Computed values

PBE+U predicts that V3ZnNa2O8 [R-3m] has a V/N of 11.9 Å^3/atom. PET-OMat-S (machine-learned potential) gives Fe2Co2Pd [I4mm] a V/N of 12.3 Å^3/atom. PBEsol gives WC-type VN [P-6m2] a V/N of 8.3 Å^3/atom. In experiments on VN (Fm-3m), the volume is 8.82 Å³/atom (293 K, diffraction). MEAM (force field) gives MnFe2Co4Ni5 [Pmmm] a V/N of 11.3 Å^3/atom. PBE gives fcc Pt a V/N of 15.6 Å^3/atom. Experimentally, Pt (Fm-3m) has a volume of 15.08 Å³/atom (diffraction). PBE predicts that CuAu-type In0.5Ga0.5As has a V/N of 26.6 Å^3/atom. PBE+D4 gives Hg2NBr [R3m] (at 8 GPa) a V/N of 21.4 Å^3/atom. PBEsol gives Ni3Fe3C2 [C2] a V/N of 9.6 Å^3/atom. PET-OMat-S (machine-learned potential) gives monoclinic SnCu2S3 (under biaxial strain of +1% in the (001) plane) a V/N of 20.7 Å^3/atom. As measured, unstrained SnCu2S3 (Cc) has a volume of 20.06 Å³/atom (293 K, diffraction). LDA gives Be2SnSiN4 [Ama2] a V/N of 9.4 Å^3/atom. PET-OMAD-S+D3(BJ) (machine-learned potential) predicts that Mo3WS4Se4 [Pm] (under biaxial strain of -1% in the (001) plane) has a V/N of 17.3 Å^3/atom. revPBE+D3(BJ) predicts that ZnAg [P4/mmm] (optimized from a Cmmm geometry) has a V/N of 14.9 Å^3/atom. In experiments on ZnAg (Pm-3m), the volume is 15.72 Å³/atom (diffraction). PBE predicts that Al4ZrBaGe4 [P2/m] (under biaxial strain of -1.5% in the (001) plane) has a V/N of 21.9 Å^3/atom. PBEsol predicts that CuSbTe2 [R-3m] has a V/N of 24.6 Å^3/atom. WC gives AlGa2SbAs2 [P3m1] a V/N of 25.4 Å^3/atom. rev-vdW-DF2 gives CoBr2 [P-3m1] (ferromagnetic (10-11) sheets with alternating magnetization) a V/N of 23.3 Å^3/atom.